- half-Heusler ZrCoBi, -0.5% strain applied along the [001] axis: r2SCAN0 calculated bandgap 2.11 eV
- KLaNb₂O₆ (P4/mmm, No. 123): GGA-PBE crystallographic density D_x 5.731 g/cc, average nearest-neighbor distance 2.182 Å, lattice parameter a 4.070 Å, c 8.042 Å, average distance from the Nb site to its 6 nearest neighbors 2.032 Å
- La₂SbBi (R3̄m, No. 166): PET-OMat-S (machine-learned potential) formation energy per atom -1.15 eV/atom
- klockmannite CuSe, relaxed from P63/mmc: PBE+D3(BJ) formation energy per atom -0.06 eV/atom; vs expt.: formation enthalpy -39.6 kJ/mol (at 298 K, by calorimetry)
- L12 Pt₃In (Pm3̄m, No. 221): r2SCAN+rVV10 mean density of states in a window of roughly ±0.2 eV centred on E_F 0.744 states/eV per atom, mean Fermi speed 4.022 10⁵ m/s
- brannerite-type CdV₂O₆ (C2/m, No. 12): AM05 calculated bandgap 2.17 eV
- MnRh2Lu (Fm-3m): GGA-PBEsol net magnetic moment μ 1.08 μB per atom
- Zr₄CAs₄ (I4/mmm, No. 139), (001) biaxial strain, ε_∥ = +4.5%, ε_⊥ = 0: PET-MAD-S 1.6 (machine-learned potential) energy relative to the unstrained structure 63.50 meV atom⁻¹, half-trace of the in-plane stress tensor (compression negative) 7.929 GPa
- ScTaO₄ (Cmc2₁, No. 36), under 5 GPa: r2SCAN meta-GGA calculated minimum vertical band gap 4.305 eV
- half-Heusler TiPtGe (F4̄3m, No. 216): GGA-PBE lowest optical phonon frequency at Γ (imaginary shown as negative) 192.3 cm⁻¹
- TiSi (F4̄3m, No. 216), under 12 GPa: GGA-PBEsol (remark: without LO-TO splitting) highest phonon wavenumber at q = 0 (without LO–TO splitting) 390 cm⁻¹
- PdPb₂ (I4/mcm, No. 140), (001)-plane biaxial strain: +3%: PET-OMat-S (machine-learned potential) volume per atom 25.0 Å³ per atom; vs expt.: unstrained PdPb2 (I4/mcm): volume 22.95 Å³/atom (diffraction)
- ordered PbZr₀.₅Hf₀.₅O₃ (R3m, No. 160): SevenNet-l3i5 (machine-learned potential) B_0 119 GPa
- CsYSn₂O₆ (I4̄2m, No. 121): DFT-LDA (remark: doubtful: it includes the strain energy of another functional's geometry) formation energy per atom -2.15 eV/atom
- CoNiF₄ (Cmmm, No. 65), (001)-plane biaxial strain: +1.2%: MACE-MPA-0 (machine-learned potential) volume per atom 12.1 Å³ per atom
- Ru2PtCuAl2 (P4/mmm): GGA-PBE (remark: doubtful) Drude plasma energy ħω_p along the c axis 3.877 eV, ρλ figure of merit for c-axis transport 15.83 10⁻¹⁶ Ω m²